Computed values

According to PET-MAD-S 1.6+D3(BJ) (machine-learned potential), ordered Cd0.5Hg0.5S (P3m1, trigonal) (P3m1 chemical order, 50% hetero-pairs) has a cell volume per atom of 25.4 Å³ per atom.
According to vdW-DF-C09, ordered Mg0.5Cd0.5Te (P3m1, trigonal) has a cell volume per atom of 34.3 Å³ per atom.
At the GFN1-xTB (tight binding) level, ordered Si0.5Ge0.25Sn0.25 (P3m1, trigonal) ((0001) plane strained biaxially by -2%) shows a cell volume per atom of 24.4 Å³ per atom.
According to SevenNet-l3i5 (machine-learned potential), CoCrBr4 (Cmmm, orthorhombic) (pressure: 4 GPa) has a cell volume per atom of 23.0 Å³ per atom.
At the r²SCAN+SOC level, sodium selenide (P6_3/mmc, hexagonal) (pressure: 0.5 GPa) shows a cell volume per atom of 22.2 Å³ per atom. In experiments on Na2Se (Fm-3m) at ambient pressure, the volume is 26.31 Å³/atom (diffraction).
According to PET-OMat-S (machine-learned potential), TaNiGa2 (I4/mmm) (remark: doubtful: it relaxed to a cell whose proportions differ from the given one's by over 8%) has a cell volume per atom of 15.1 Å³ per atom.
According to r²SCAN, B82 InNi2 (pressure: 4.5 GPa) has a cell volume per atom of 13.3 Å³ per atom. Experimentally, InNi2 (P63/mmc) at ambient pressure has a volume of 13.56 Å³/atom (diffraction).
According to MEAM (force field), gamma-titanium aluminide (P4/mmm, tetragonal) has a cell volume per atom of 16.5 Å³ per atom.
At the PET-OMat-S (machine-learned potential) level, Ni3Ta (Fm-3m, cubic) shows a cell volume per atom of 12.5 Å³ per atom. Measurements on Ni3Ta (Pmmn) find a volume of 12.22 Å³/atom (diffraction).
According to GGA-PBE, BiAlCa3Ba3O2 (P-4m2, tetragonal) has a cell volume per atom of 28.0 Å³ per atom.
According to GGA-PBEsol, AlNaCs2Cl6 (Fm-3m, cubic) ((001) plane strained biaxially by -1%) has a cell volume per atom of 26.2 Å³ per atom.
At the r²SCAN level, RhNb (Pmma, orthorhombic) shows a cell volume per atom of 15.7 Å³ per atom. Measurements on it find a volume of 15.25 Å³/atom (diffraction).